TiAl3-type InPd3 [No. 139] was studied in PET-OMAD-S (machine-learned potential), where its elastic constant C44 equals 83.01 GPa, its Poisson's ratio (Hill average) equals 0.360, its longitudinal speed of sound in a polycrystal equals 4.441 km/s, its transverse speed of sound in a polycrystal equals 2.079 km/s and its elastic Debye temperature equals 278.6 K.
Within GFN1-xTB (tight binding), B3 BeSe (P = 12 GPa) is found to have a volume of 15.3 Å³/atom.
periclase (MgO) (P = 3 GPa) was studied in GW (G₀W₀@PBE), where its calculated smallest direct gap equals 7.439 eV. Experiment gives MgO (rock-salt, Fm-3m) at ambient pressure a band gap of 7.8 eV (approximate).
zinc-blende BP [F-43m] (+1% uniaxial strain along [111], other dimensions held) was studied in TPSS, where its energy relative to the unstrained cell equals 1.435 meV/atom and its uniaxial stress, positive in tension equals 4.008 GPa.
Within revTPSS, GaAl2BN4 [I-42m] (-0.8% biaxial strain in the (100) plane) is found to have a hole mass (harmonic mean over directions) of 0.573 m_e, an energy relative to the unstrained cell of 1.447 meV/atom and a mean in-plane stress, positive in tension of -2.908 GPa.
Within DFT (PBEsol), ZrAl3 [Pm-3m] (on the lattice of ZrIr3) is found to have a lowest optical phonon at the zone centre (negative if imaginary) of 251.9 cm⁻¹.
Within LDA (VWN), rock-salt SY [No. 225] (ε_biax = -0.8% in the (001) plane) is found to have a density of states within about 0.2 eV of the Fermi level of 0.429 states/eV per atom and a mean Fermi velocity of 9.115 10⁵ m/s.
Within DFT (PBEsol), TiHfCN [P3m1] is found to have a phonon-limited resistivity at 300 K of 33.0 μΩ cm.
AlSb [F-43m] was studied in PBE0, where its calculated band gap equals 2.54 eV. Experimentally, AlSb (F-43m) has a band gap of 1.62 eV (300 K).
Within DFT (PBE), GaAl3N4 [I-42m] is found to have a mean electron mass of 0.30 m_e.
wurtzite MgSe [No. 186] was studied in DFT (PBE), where its calculated band gap equals 2.66 eV. Experiment gives MgSe (zinc blende, F-43m) a band gap of 4.05 eV (300 K).
Within WC, CaMg2Sb2 [No. 164] is found to have a hole mass (harmonic mean over directions) of 0.209 m_e.
body-centered cubic V (ε_biax = -0.75% in the (110) plane) was studied in optB88-vdW, where its volume equals 13.3 Å³/atom. In the lab, unstrained V (Im-3m) shows a volume of 13.88 Å³/atom (diffraction).
Au2BiSn [No. 187] was studied in AM05, where its density of states within about 0.2 eV of the Fermi level equals 0.449 states/eV per atom.
Within DFT (r2SCAN), AgCu2In [No. 187] is found to have an energy of formation of 0.20 eV/atom.
Ag2AuGe [No. 216] was studied in PBEsol+D3(BJ), where its density of states within about 0.2 eV of the Fermi level equals 0.190 states/eV per atom and its mean Fermi velocity equals 10.62 10⁵ m/s.
AlB2-type B2Hf [No. 191] ([0001] axis strained uniaxially by -1.6%) was studied in DFT (PBE), where its density of states within about 0.2 eV of the Fermi level equals 0.105 states/eV per atom, its energy relative to the unstrained cell equals 3.484 meV/atom and its uniaxial stress, positive in tension equals -6.731 GPa.
AsLiMg [No. 216] was studied in PET-OMAD-S (machine-learned potential), where its shear modulus (Hill average) equals 33.93 GPa, its Young's modulus (Hill average) equals 83.41 GPa, its elastic constant C11 equals 93.86 GPa, its elastic constant C12 equals 30.13 GPa, its elastic constant C44 equals 35.38 GPa and its highest zone-centre vibration of the computed cell equals 393.3 cm⁻¹.
antifluorite Mg2Si ([001] axis strained uniaxially by +3%) was studied in PW91, where its calculated band gap equals 0.16 eV. In experiments on unstrained Mg2Si (Fm-3m), the band gap is 0.78 eV (optical indirect gap).
rock-salt BaS (ε_biax = +1.6% in the (001) plane) was studied in hybrid DFT (HSE06), where its calculated band gap equals 3.12 eV. As measured, unstrained BaS (Fm-3m) has an optical gap of 3.88 eV (at an unstated temperature).
Within PET-OMAD-S (machine-learned potential), rock-salt BrRb [No. 225] (P = 4.5 GPa) is found to have a volume of 33.0 Å³/atom. Measurements on BrRb (Fm-3m) at ambient pressure find a volume of 40.65 Å³/atom (diffraction).
Within DFT (PBEsol), B1 PbSe (ε_biax = +1.5% in the (001) plane) (remark: doubtful: the gap is so narrow that the bands may be inverted) is found to have a mean electron mass of 0.11 m_e. As measured, unstrained PbSe (Fm-3m) has an electron mass of 0.07 m_e (300 K).
B3 BeTe was studied in GW (G₀W₀@PBEsol), where its calculated smallest direct gap equals 4.603 eV. In the lab, it shows a smallest direct gap of 4.1 eV (zinc blende, 300 K, optical reflection).
Within DFT (PBEsol), delafossite CuGaO2 [No. 166] (remark: doubtful) is found to have a lattice thermal conductivity along the c axis at 300 K of 41.46 W/(m K).